Crystal & Symmetry & Case & expt. & Functional & Remark & Result \\
\hline
orthorhombic manganese silicon nitride & Pna21 & ferromagnetically ordered & MnSiN2 (Pna21): volume = 10.83 Å³/atom (diffraction) & DFT (PBEsol) & - & volume 10.8 Å³/atom \\
Sb2Se2Te & - & 2D sheet, +3% equibiaxial in-plane strain & - & MACE-MPA-0 (machine-learned potential) & - & lowest optical-branch frequency at the BZ center (negative for an imaginary mode) 42.56 cm⁻¹ \\
K2Br3 & R-3c & at 8 GPa & - & DFT (PBEsol) & - & volume 25.2 Å³/atom \\
cubic ordered CuI0.25Cl0.75 & P-43m & (111) in-plane biaxial strain of -3% & - & GLLB-SC & - & electron effective mass m* 0.27 m_e \\
W4S5Se3 & Pm & Pm order with 18% unlike pairs & - & PBE+D3(BJ) & - & energy measured from that of the Pm ordering with an unlike-pair fraction of 25% 3.425 meV per atom \\
alpha-Si3N4 & P31c & -0.75% biaxial strain in the (0001) plane & unstrained Si3N4 (P31c): optical gap = 5.6 eV (powder, diffuse reflectance edge) & DFT (LDA) & - & computed smallest direct gap 4.805 eV \\
triclinic PbAgF6 & P-1 & - & - & DFT (PBE) & - & mean density of states in a window of roughly ±0.2 eV centred on EF 0.504 states/eV per atom \\
tetragonal Ga2AlP3 & I-4m2 & - & - & GFN1-xTB (tight binding) & - & volume 22.1 Å³/atom \\
monoclinic ordered Si0.5Ge0.5 & Cm & (010) in-plane biaxial strain of -1% & - & DFT (PBEsol) & - & cell length a 20.20 angstrom; unit cell dimension b 3.953 angstrom; cell parameter along the c axis 6.735 angstrom; ρ_calc 3.957 g/cm^3; nearest-neighbor distance averaged over all atoms 2.381 angstrom; smallest first-neighbour distance of silicon 2.350 angstrom \\
hexagonal ordered Sn0.5Ge0.5 & P63/mmc & - & - & PW91 & - & volume 25.0 Å³/atom \\
graphite (carbon) & P63/mmc & (0001) in-plane biaxial strain of +3%, no out-of-plane cell relaxation & - & GFN1-xTB (tight binding) & - & strain energy per atom 66.05 meV per atom; ⟨σ∥⟩ (tension positive) 38.51 GPa \\
monoclinic Ti2ZrHfSi4 & Pm & (001) in-plane biaxial strain of +3.6% & - & SevenNet-0 (machine-learned potential) & - & volume 16.8 Å³/atom \\
GeSiO4 & I-4 & - & - & DFT (r2SCAN) & - & computed smallest direct gap 5.567 eV \\
tetragonal ordered In0.75Ga0.25Se & I-42m & - & - & DFT (r2SCAN) & without LO-TO splitting & maximum zone-center phonon frequency (no LO-TO splitting) 255 cm⁻¹ \\
Ca4P2O & I4/mmm & +2.25% biaxial strain in the (110) plane & - & DFT (LDA) & - & strain component in the direction normal to (110) -1.328 % \\
hexagonal Fe6NbGe6 & P6/mmm & non-spin-polarized & - & DFT (PBE) & doubtful & mean density of states in a window of roughly ±0.4 eV centred on EF 1.458 states/eV per atom \\
orthorhombic FeMgSiO4 & Pnma & - & - & PBE+U & - & volume 11.1 Å³/atom \\
orthorhombic Bi2InAg & Immm & - & - & DFT (PBE) & - & volume 28.6 Å³/atom \\
In3AlP2Sb2 & R3m & - & - & DFT (PBEsol) & - & cell length a 4.300 angstrom; cell parameter along the c axis 42.64 angstrom; ρ_calc 4.938 g/cm^3; nearest-neighbor distance averaged over all atoms 2.609 angstrom \\
WC-type niobium mononitride & - & 3 GPa & NbN (P-6m2) at ambient pressure: volume = 10.44 Å³/atom (diffraction) & PET-OMAD-S (machine-learned potential) & - & volume 10.6 Å³/atom \\
rhombohedral zinc thiogallate & R-3m & - & - & MACE-MPA-0+D3(BJ) (machine-learned potential) & - & formation enthalpy -0.76 eV atom⁻¹ \\
trigonal ZnCoOS & P3m1 & (0001) in-plane biaxial strain of +1.2% & - & DFT (PBEsol) & - & mean density of states in a window of roughly ±0.2 eV centred on EF 0.677 states/eV per atom; ⟨vF⟩ 1.296 10⁵ m/s; electron spin polarization in an energy window around EF -89.58 %; largest local magnetic moment (spin contribution) 2.434 Bohr magnetons; strain energy per atom 1.918 meV per atom; ⟨σ∥⟩ (tension positive) 1.768 GPa \\
hexagonal Fe7Ge4 & P-6m2 & - & - & DFT (r2SCAN) & - & total magnetic moment per atom 1.49 μ_B/atom \\
cubic W2SrBaO6 & Fm-3m & - & - & PET-OMat-S (machine-learned potential) & - & Voigt–Reuss–Hill shear modulus 59.39 GPa; VRH Young's modulus 157.5 GPa; elastic stiffness coefficient c11 249.6 GPa; elastic stiffness coefficient c12 101.1 GPa; elastic stiffness coefficient c44 51.12 GPa; Poisson's ratio (Voigt–Reuss–Hill average) 0.326 \\
L12 Co3Ta & Pm-3m & - & volume = 12.36 Å³/atom (diffraction) & DFT (PBEsol) & - & volume 11.6 Å³/atom \\
cubic AgNaO & P-43m & - & - & PBE+D3(BJ) & doubtful: it includes the strain energy of another functional's geometry & formation enthalpy -0.59 eV atom⁻¹ \\
TiGeSiO6 & P2 & - & - & DFT (r2SCAN) & - & hole eff. mass (directional harmonic avg.) 2.547 m_e \\
Zr2Ge2PI & P4mm & - & - & PET-MAD-S 1.6 (machine-learned potential) & - & elastic stiffness coefficient c44 26.13 GPa; Poisson's ratio (Voigt–Reuss–Hill average) 0.179; vL (polycrystal) 3.925 km/s; vt (polycrystal) 2.455 km/s; ΘD (elastic) 289.2 K \\
monoclinic Te8O & C2 & - & - & DFT (PBEsol) & - & volume 29.0 Å³/atom \\
HfO2 & Pca21 & at 9 GPa & HfO2 (P21/c) at ambient pressure: volume = 11.53 Å³/atom (diffraction) & DFT (PBEsol) & - & volume 10.6 Å³/atom \\
rhombohedral Ru2N & R-3m & - & - & WC & - & mean density of states in a window of roughly ±0.2 eV centred on EF 0.977 states/eV per atom; ⟨vF⟩ 4.705 10⁵ m/s \\
beta-cristobalite silicon dioxide & Fd-3m & 1.5 GPa & SiO2 (Fd-3m) at ambient pressure: volume = 15.04 Å³/atom (diffraction) & rev-vdW-DF2 & - & volume 17.1 Å³/atom \\